Formula & Space group & Case & Theory & Remark & Net magnetic moment [μB/atom] & lab value \\
\hline
L12 CrPd3 & Pm-3m, #221 & +2.25% shear deformation between [110] and [001] & HSE06 & not the ground state & 0.87 & - \\
FePt4 & C2/m, #12 & - & HSE06 & - & 1.02 & - \\
Br5MoORb2 & I4mm, #107 & at the lattice parameters of Cs2MoOBr5 & HSE06 & - & 0.11 & - \\
cubic perovskite BaFeO3 & - & - & PBEsol+U & - & 0.84 & saturation moment per atom = 0.7 μB (cubic perovskite, powder, in a saturating field, magnetisation) \\
Cu2NiO4Si & P2/m, #10 & +0.8% [001] uniaxial strain & HSE06 & - & 0.25 & - \\
Co6Fe2La3Ru & C2/m, #12 & - & AM05 & - & 0.80 & - \\
Co4Ga3Ge & P4/mmm & +0.5% uniaxial strain along [110] & r2SCAN & - & 0.30 & - \\
O6PbRuTe & P312, #149 & - & r2SCAN & - & 0.22 & - \\
Sc2TiZn3 & Cmmm & - & r2SCAN & - & 0.19 & - \\
C15 Co2La & Fd-3m, #227 & - & PBEsol+SOC & - & 0.40 & - \\
Fe3Ga & Immm, #71 & +2% strain along [010], no Poisson relaxation & LDA & - & 1.34 & - \\
CoIrPt4 & C2/m, #12 & - & AM05 & - & 0.52 & - \\
AsIrPd5 & P4/mmm, #123 & - & LDA+SOC & - & 0.00 & - \\
B2Co3Ho & P6/mmm, #191 & +1.5% [11-20] uniaxial strain & PBEsol & - & 0.69 & unstrained B2Co3Ho (P6/mmm): saturation moment per atom = 1.627 μB (magnetization at 4.2 K up to 7 T) \\
FeTa5 & P4/mmm, #123 & biaxially strained by +2.4% in the (100) plane, cell otherwise fixed & r2SCAN+rVV10 & - & 0.10 & - \\
Hg2MnS2Se2Zn & P1, #1 & - & r2SCAN & - & 0.00 & - \\
Cl6Na2Ru & R-3, #148 & - & OFR2 & - & 0.22 & - \\
AgCoIrNi & Pmm2, #25 & +1% strain along [010], no Poisson relaxation & LDA & - & 0.64 & - \\
BaBi2Mn2 & P-3m1, #164 & - & r2SCAN+SOC & not the ground state & 1.98 & - \\
B2 MnNi & Pm-3m, #221 & +4.5% [111] uniaxial strain & HSE06 & - & 2.50 & - \\
H6HfMn & R-3m, #166 & - & HISS & - & 0.12 & - \\
Pt3Ni2Au & P4/mmm & - & PBEsol & - & 0.37 & - \\
GeNSc2Ti & P4/mmm, #123 & at the lattice parameters of Sc2TiSnN & HSE06 & - & 0.40 & - \\
D022-GaMn3 & I4/mmm, #139 & - & PBEsol+SOC & - & 0.46 & saturation moment per atom = 0.26 μB (D022) \\